* HfN2Zr (R-3m): LDA computed band-gap energy 0.0 eV
* AuGaZn (P-62m): HSE06 computed band-gap energy 0.0 eV
* MgNbTi (Imm2): HISS computed band-gap energy 0.0 eV
* B3KS5 (P1), uniaxially strained by -1.2% along [010]: GW (G0W0 from HSE06) computed band-gap energy 4.6 eV
* MoRh2Ti3 (P4/mmm): PBEsol computed band-gap energy 0.0 eV
* GaSSc2 (C2/m): r2SCAN computed band-gap energy 0.0 eV
* SrB2SiS6 (P1), on the lattice of BaB2SiS6: HSE06 computed band-gap energy 3.9 eV
* La3As2Te (Immm): HSE06 computed band-gap energy 0.0 eV
* Nb3Au (Pm-3n): r²SCAN+SOC computed band-gap energy 0.0 eV [experiment: band gap = 0 eV (A15, a metal, no gap)]
* Ga4PAsSb2 (Pmm2), -1.5% uniaxial strain along [010]: HSE06 computed band-gap energy 0.7 eV
* tetradymite-type Sb2SeTe2: HSE12s computed band-gap energy 0.3 eV [experiment: band gap = 0.34 eV (296 K, optical transmission)]
* Cd3S2Se (R3m): DD-r²SCANH computed band-gap energy 2.0 eV